According to r2SCAN meta-GGA, CoIn2O4 (space group Fd-3m) has a net magnetic moment of 0.00 μB per atom.
According to r2SCAN meta-GGA, L10 FeNi (space group No. 123) (at 20 GPa) has a density of states within about 0.2 eV of the Fermi level of 0.513 states/eV per atom, a mean Fermi velocity of 5.919 10⁵ m/s, a spin polarisation near the Fermi level of -54.88 % and a largest spin moment on one atom of 2.989 μB. In experiments on FeNi (alloy, Fm-3m) at ambient pressure, the ordered moment is 2.6 μB (for Fe, neutron diffuse scattering).
According to DFT (PBE), ordered In<sub>0.5</sub>Ga<sub>0.5</sub>AlSe<sub>3</sub> (space group No. 146) (-1.2% biaxial strain in the (0001) plane) has a lattice constant a of 6.554 Å, a lattice constant c of 18.03 Å, a density of 5.290 g/cm³, a mean distance to the nearest neighbour of 2.564 Å, a shortest distance from Se to its first shell of neighbours of 2.537 Å and a longest distance from Se to its first shell of neighbours of 2.834 Å.
According to DFT (PBEsol), WCsN<sub>2</sub>F (space group No. 123) has a calculated band gap of 0.00 eV.
At the HSE06@PBE level, Sb2O3 (space group Fd-3m) (+1% biaxial strain in the (001) plane) shows a calculated smallest direct gap of 4.226 eV. Experiment gives unstrained Sb2O3 (orthorhombic, Pccn) an optical gap of 3.3 eV.
At the PET-OMat-S (machine-learned potential) level, T′-PdLa<sub>2</sub>O<sub>4</sub> shows a volume of 15.0 Å³ per atom. Experimentally, PdLa2O4 (I4/mmm) has a volume of 14.82 Å³/atom (diffraction).
According to MACE-MPA-0 (machine-learned potential), TaVO<sub>4</sub> (space group No. 4) (remark: without LO-TO splitting) has a highest zone-center phonon frequency of 752 cm⁻¹.
At the SevenNet-0 (machine-learned potential) level, ZrPbSr<sub>2</sub>O<sub>6</sub> (space group No. 225) shows a lowest optical phonon at the zone centre (negative if imaginary) of -180.7 cm⁻¹.